Formula  Space group  System  Method  Remark  Depth of the valence band maximum below the vacuum level in semilocal DFT [eV]  Depth of the conduction band minimum below the vacuum level in semilocal DFT [eV]  lab value
Na2TiP2(010) surface  Ibam  atoms: as cut, against: CdTe  r2SCAN+rVV10  -  3.24  2.70  -
In3AsTe3(010) surface  Cm  atoms: as cut  r2SCAN+rVV10  -  4.56  4.45  -
melilite-type Ca2BeSi2O7(001) surface  -  -  r2SCAN+rVV10  -  3.32  -2.44  -
Zn3BeTe4  P-43m  (110) surface  r2SCAN+rVV10  -  5.40  3.12  -
NaAlTe2(110) surface  I4/mcm  atoms: as cut  r2SCAN+rVV10  -  2.92  1.18  -
CdGaSbSe(11-20) surface  R3m  against: Si  r2SCAN+rVV10  -  4.99  4.38  -
spinel MgSc2S4(100) surface  -  atoms: as cut  r2SCAN+rVV10  -  4.65  2.69  -
CaHgO2(11-20) surface  R-3m  -  r2SCAN  -  5.24  2.42  -
ordered Mg0.5Hg0.25Cd0.25Se(110) surface  I-42m  -  r2SCAN+rVV10  from the mean of two faces 0.4 eV apart  6.16  4.66  -
orthorhombic MgGeN2(010) surface  Pna21  atoms: as cut  r2SCAN+rVV10  -  5.94  2.59  -
ZnAlSbTe(11-20) surface  R3m  against: water  r2SCAN+rVV10  -  5.15  3.52  -
hexagonal GaN(10-10) surface  -  -  r2SCAN+rVV10  -  6.02  3.66  electron affinity = 4.06 eV ((10-10) face, scanning tunnelling spectroscopy in vacuum); GaN (P63mc): ionisation energy = 7.5 eV (p-type; sum of electron affinity and band gap)
Cu2HgSiTe2S2(101) surface  C2  -  r2SCAN+rVV10  -  5.11  4.70  -
ordered Mg0.75Hg0.25Te(110) surface  I-42m  against: water  r2SCAN+rVV10  about 0.5 eV more on a face of like energy  5.88  3.97  -
ZnHfO3(11-20) surface  R3c  -  r2SCAN  -  7.43  3.19  -
PbCrO(BO3)  Pnma  (101) face  r2SCAN+rVV10  -  4.89  2.85  -
CdGaSbS(010) surface  Pca21  -  r2SCAN+rVV10  -  5.02  4.01  -
ZnSb4(NH3)6S7(001) surface  P-1  -  r2SCAN+rVV10  from the mean of two faces 0.8 eV apart  5.48  3.43  -
SrAl2Sb2O7(0001) surface  R-3  -  r2SCAN+rVV10  -  5.20  1.48  -
Zn2PN3(310) surface  Cmc21  -  r2SCAN+rVV10  -  6.44  3.31  -
Sc3BO6  Pnma  (021) surface  r2SCAN+rVV10  about 2.1 eV less on a face of like energy  7.76  2.87  -
8H-ZnS(11-20) surface  -  atoms: as cut  r2SCAN+rVV10  -  5.57  2.85  ZnS (phase not stated): ionisation energy = 7.5 eV, electron affinity = 3.9 eV (300 K)
orthorhombic Ba2SiO4(010) surface  Pnma  -  r2SCAN  -  5.48  0.08  -
Pb4(CO3)Cl6·H2O(110) surface  P21/m  -  r2SCAN+rVV10  -  7.32  3.38  -